orthorhombic Ti₂Mo₂Ge₃Si₅ in Amm2, No. 38
functional: MACE-MPA-0 (machine-learned potential)
average volume per atom: 14.2 A^3/atom

β-tin Si
functional: DFT (PBE)
average volume per atom: 15.2 A^3/atom
expt.: Si (Fd-3m): volume 20.02 Å³/atom (diffraction)